Relaxed structures from a DFT study of interstitial Ni in ZnO (P63mc)

They can include metastable forms and reference structures, such as a clean host or a free molecule. Learned potentials proposed many of the starting structures, and made any amorphous part.

A periodic cell (NiO36Zn36, charge +1, atomic moments summing to 1 μB), relaxed in r2SCAN with forces of up to 0.11 eV/Å left:
73
Lattice="9.7064 0 0 4.8532 8.406 0 0 0 10.4233" pbc="T T T"
Ni 0.601 0.335 1.809
O 9.516 1.936 1.823
O 6.438 7.255 1.811
O 3.365 1.938 1.935
O 6.467 1.884 1.941
O 4.867 4.651 1.94
O 11.301 4.631 1.964
O 8.085 4.663 1.952
O 12.874 7.428 1.965
O 9.666 7.465 1.963
Zn 4.93 0.906 2.577
Zn 7.956 0.89 2.635
Zn 6.475 3.735 2.577
Zn 9.678 3.738 2.595
Zn 3.253 3.809 2.578
Zn 4.753 6.436 2.635
Zn 8.08 6.507 2.591
Zn 11.25 6.489 2.588
Zn 2.144 1.237 3.123
O 6.462 3.729 4.548
O 4.843 0.936 4.553
O 8.082 0.922 4.578
O 3.234 3.724 4.555
O 9.706 3.713 4.558
O 4.842 6.536 4.577
O 8.07 6.548 4.555
O 11.299 6.521 4.555
O 1.687 0.974 4.894
Zn 6.469 1.874 5.201
Zn 4.86 4.664 5.201
Zn 8.083 4.667 5.171
Zn 11.322 4.66 5.201
Zn 9.697 7.473 5.2
Zn 12.909 7.451 5.197
Zn 9.656 1.882 5.257
Zn 6.459 7.421 5.253
Zn 3.4 1.962 5.401
O 8.073 4.657 7.134
O 6.449 1.864 7.159
O 9.674 1.864 7.215
O 4.84 4.65 7.158
O 11.322 4.661 7.163
O 6.456 7.443 7.212
O 12.907 7.449 7.154
O 9.7 7.471 7.161
O 3.268 1.884 7.305
Zn 1.611 0.928 7.75
Zn 8.049 0.903 7.767
Zn 6.463 3.729 7.788
Zn 9.691 3.751 7.769
Zn 4.811 6.516 7.764
Zn 8.099 6.511 7.766
Zn 11.298 6.521 7.809
Zn 4.88 0.901 7.852
Zn 3.224 3.771 7.853
O 1.616 0.933 9.735
O 8.05 0.902 9.737
O 9.7 3.769 9.739
O 4.807 6.518 9.734
O 8.117 6.513 9.736
O 4.856 0.924 9.814
O 3.229 3.74 9.814
O 6.474 3.736 9.761
O 11.305 6.525 9.778
Zn 9.665 1.896 10.208
Zn 6.476 7.42 10.2
Zn 3.22 1.857 10.372
Zn 6.476 1.878 10.392
Zn 4.865 4.668 10.39
Zn 8.084 4.666 10.403
Zn 11.314 4.668 10.406
Zn 9.701 7.461 10.406
Zn 12.92 7.457 10.395

A periodic cell (NiO36Zn36, charge +2, atomic moments summing to 1.9 μB), relaxed in r2SCAN with forces of up to 0.15 eV/Å left:
73
Lattice="9.7064 0 0 4.8532 8.406 0 0 0 10.4233" pbc="T T T"
Ni 0.613 0.331 1.748
O 3.344 1.931 1.905
O 6.475 1.894 1.926
O 9.58 1.895 1.879
O 4.881 4.655 1.924
O 8.089 4.655 1.946
O 6.441 7.313 1.867
O 11.307 4.638 1.962
O 12.907 7.449 1.959
O 9.673 7.469 1.96
Zn 4.935 0.915 2.561
Zn 6.476 3.736 2.588
Zn 3.263 3.814 2.562
Zn 9.686 3.768 2.6
Zn 8.123 6.481 2.597
Zn 11.268 6.502 2.586
Zn 7.911 0.882 2.663
Zn 4.711 6.399 2.669
Zn 2.219 1.298 3.178
O 4.821 0.941 4.538
O 3.225 3.709 4.54
O 8.061 6.548 4.546
O 11.299 6.524 4.548
O 8.079 0.923 4.583
O 6.46 3.731 4.552
O 9.702 3.707 4.55
O 4.84 6.539 4.587
O 1.65 0.956 4.865
Zn 6.454 1.876 5.203
Zn 4.852 4.655 5.204
Zn 8.08 4.665 5.18
Zn 11.32 4.662 5.196
Zn 9.695 7.475 5.194
Zn 12.901 7.452 5.213
Zn 9.64 1.889 5.281
Zn 6.46 7.409 5.28
Zn 3.39 1.96 5.422
O 8.071 4.655 7.138
O 6.444 1.859 7.158
O 9.671 1.864 7.234
O 4.833 4.65 7.159
O 11.316 4.661 7.155
O 6.457 7.44 7.235
O 9.698 7.468 7.153
O 12.91 7.452 7.165
O 3.249 1.875 7.317
Zn 1.598 0.921 7.765
Zn 4.877 0.895 7.844
Zn 8.038 0.902 7.773
Zn 6.457 3.727 7.777
Zn 3.215 3.774 7.844
Zn 9.691 3.76 7.767
Zn 4.805 6.51 7.77
Zn 8.11 6.505 7.764
Zn 11.295 6.52 7.795
O 8.132 6.507 9.747
O 1.596 0.914 9.777
O 4.854 0.92 9.806
O 8.058 0.907 9.757
O 3.225 3.742 9.806
O 6.474 3.737 9.751
O 9.707 3.773 9.751
O 4.818 6.524 9.755
O 11.307 6.526 9.769
Zn 6.496 7.391 10.146
Zn 9.654 1.914 10.156
Zn 3.228 1.863 10.336
Zn 6.464 1.881 10.373
Zn 4.862 4.657 10.372
Zn 8.078 4.657 10.396
Zn 11.324 4.679 10.404
Zn 9.717 7.466 10.403
Zn 12.91 7.451 10.379

A periodic cell (NiO36Zn36, charge +4), relaxed in DD-RSH-CAM with forces of up to 0.10 eV/Å left:
73
Lattice="9.7064 0 0 4.8532 8.406 0 0 0 10.4233" pbc="T T T"
Zn 6.479 1.873 0.024
Zn 11.31 4.623 0.015
Zn 4.863 4.672 0.023
Zn 8.071 4.656 0.027
Zn 9.662 7.481 0.015
Zn 3.229 1.863 0.056
Ni 0.083 0.04 0.892
O 13.068 7.542 1.928
O 3.248 1.871 2.033
O 6.465 1.874 1.99
O 4.859 4.656 1.989
O 8.096 4.669 2.005
O 11.328 4.66 1.992
O 9.705 7.473 1.992
O 9.787 1.722 2.167
O 6.395 7.608 2.157
Zn 4.86 0.942 2.621
Zn 3.249 3.732 2.621
Zn 6.469 3.731 2.631
Zn 11.295 6.516 2.592
Zn 9.709 3.823 2.665
Zn 8.17 6.489 2.663
Zn 7.813 0.85 2.797
Zn 4.644 6.336 2.797
Zn 1.838 1.056 2.97
O 11.371 6.563 4.537
O 4.888 0.954 4.585
O 6.466 3.73 4.592
O 9.729 3.722 4.609
O 3.274 3.751 4.585
O 8.091 6.56 4.606
O 8.113 0.945 4.674
O 4.879 6.548 4.672
O 1.639 0.942 4.872
Zn 8.075 4.66 5.166
Zn 11.373 4.689 5.18
Zn 9.748 7.5 5.181
Zn 3.362 1.938 5.287
Zn 6.457 1.903 5.287
Zn 9.673 1.917 5.326
Zn 4.88 4.637 5.288
Zn 6.5 7.413 5.324
Zn 12.939 7.466 5.278
O 8.053 4.646 7.122
O 11.366 4.67 7.143
O 9.73 7.504 7.145
O 12.916 7.454 7.242
O 3.281 1.892 7.251
O 6.468 1.867 7.253
O 4.854 4.664 7.254
O 9.685 1.881 7.409
O 6.473 7.441 7.409
Zn 1.675 0.961 7.506
Zn 9.71 3.894 7.71
Zn 8.23 6.457 7.712
Zn 7.992 0.871 7.828
Zn 4.756 6.483 7.83
Zn 11.276 6.506 7.779
Zn 4.866 0.922 7.88
Zn 3.234 3.75 7.879
Zn 6.474 3.736 7.859
Zn 9.714 2.001 9.594
Zn 6.591 7.412 9.591
O 9.688 3.84 9.716
O 8.172 6.465 9.718
O 3.234 3.727 9.85
O 6.469 3.733 9.83
O 11.192 6.459 9.754
O 4.846 0.935 9.85
O 8.185 0.852 9.933
O 4.831 6.665 9.937
O 1.495 0.864 10.089
Zn 12.71 7.34 10.3

A periodic cell (NiO36Zn36), relaxed in DD-RSH-CAM with forces of up to 0.13 eV/Å left:
73
Lattice="9.7064 0 0 4.8532 8.406 0 0 0 10.4233" pbc="T T T"
Zn 3.205 1.845 0.011
Zn 8.082 4.665 -0.001
Zn 11.341 4.679 0
Zn 9.725 7.477 0
Ni 0.057 0.039 1.143
O 3.24 1.867 1.986
O 6.448 1.878 1.974
O 9.677 1.925 1.962
O 4.851 4.643 1.971
O 8.093 4.676 1.972
O 11.344 4.693 1.975
O 6.494 7.435 1.96
O 9.735 7.474 1.975
O 13.015 7.511 1.962
Zn 4.85 0.931 2.612
Zn 3.234 3.729 2.611
Zn 6.477 3.739 2.599
Zn 9.72 3.781 2.613
Zn 8.127 6.532 2.609
Zn 11.366 6.562 2.588
Zn 1.687 0.966 2.69
Zn 8.013 1.011 2.697
Zn 4.883 6.43 2.696
O 1.616 0.933 4.625
O 4.851 0.943 4.586
O 8.09 0.953 4.633
O 3.244 3.724 4.584
O 6.475 3.734 4.573
O 9.72 3.739 4.585
O 4.869 6.525 4.633
O 8.1 6.546 4.58
O 11.351 6.552 4.56
Zn 3.246 1.871 5.248
Zn 6.453 1.883 5.232
Zn 9.715 1.886 5.245
Zn 4.86 4.642 5.23
Zn 8.089 4.671 5.183
Zn 11.345 4.682 5.185
Zn 6.492 7.468 5.238
Zn 9.727 7.479 5.185
Zn 12.955 7.477 5.221
O 3.214 1.851 7.223
O 6.454 1.869 7.2
O 9.71 1.875 7.228
O 4.851 4.645 7.198
O 8.079 4.661 7.155
O 11.343 4.671 7.158
O 6.481 7.467 7.22
O 9.721 7.482 7.158
O 12.949 7.472 7.197
Zn 4.845 0.927 7.823
Zn 8.073 0.938 7.789
Zn 3.228 3.726 7.822
Zn 6.476 3.733 7.821
Zn 9.713 3.772 7.753
Zn 4.854 6.514 7.782
Zn 8.125 6.522 7.752
Zn 11.318 6.53 7.769
Zn 1.603 0.921 7.853
O 9.713 3.828 9.735
O 8.174 6.495 9.733
O 4.825 0.929 9.802
O 8.07 0.943 9.782
O 3.219 3.707 9.802
O 6.474 3.73 9.799
O 4.856 6.501 9.771
O 11.298 6.519 9.752
O 1.541 0.886 9.883
Zn 9.649 2.028 10.281
Zn 6.581 7.332 10.28
Zn 12.883 7.426 10.282
Zn 6.444 1.863 10.418
Zn 4.841 4.637 10.415
